Simulation summary

| formula | space group | case | theory | remark | atomic volume [Å^3/atom] | experiment |
|---|---|---|---|---|---|---|
| orthorhombic Cd$_{3}$Zn$_{2}$Al | Cmmm | - | PET-OMAD-S (machine-learned potential) | - | 19 | - |
| monoclinic silicon | C2/m | - | GGA-PBEsol | - | 21 | Si (Fd-3m): volume = 20.02 Å³/atom (diffraction) |
| monoclinic ordered Ta$_{0.5}$Nb$_{0.5}$As$_{0.5}$P$_{0.5}$ | Pc | - | SOGGA | - | 16 | - |
| orthorhombic ordered CdS$_{0.25}$Te$_{0.75}$ | Amm2 | - | r²SCAN | - | 33 | - |
| tetragonal MoRu$_{5}$Si$_{4}$ | P4/mmm | - | PET-MAD-S 1.6 (machine-learned potential) | - | 13 | - |
| trigonal Ga$_{2}$AlBSb$_{4}$ | P3m1 | +2% biaxial strain parallel to (0001) | MACE-MPA-0 (machine-learned potential) | - | 28 | - |
| tetragonal ordered Cs$_{0.5}$Na$_{0.5}$LiSe | P4mm | - | PET-MAD-S 1.6 (machine-learned potential) | - | 27 | - |
| rhombohedral CaCdBr$_{2}$ | R$\bar{3}$m | - | PET-OMat-S (machine-learned potential) | doubtful: it relaxed to a cell whose proportions differ from the given one's by over 8% | 47 | - |
| orthorhombic MgCdInBi | Pmmm | - | optPBE-vdW | - | 27 | - |
| cubic TiRhCuPb | F$\bar{4}$3m | - | DFT-LDA | - | 15 | - |
| MgAl | Pm-3m | - | SevenNet-l3i5 (machine-learned potential) | - | 19 | - |
| triclinic AlPOSe$_{3}$ | P1 | - | r2SCAN+D3(BJ) | - | 23 | - |
| K2AgCuTe2 | P-6m2 | - | r²SCAN | - | 30 | - |
| orthorhombic thiophosphoryl fluoride | Pmn2$_{1}$ | P = 0.5 GPa | r2SCAN+D4 | - | 17 | - |
| monoclinic ordered LiZnAs$_{0.5}$P$_{0.5}$ | Cm | +1.2% axial strain in the [100] direction | SevenNet-l3i5 (machine-learned potential) | - | 16 | - |
| tetragonal YTaAs | I4/mmm | +1.5% biaxial strain parallel to (001) | MS-B86bl | - | 21 | - |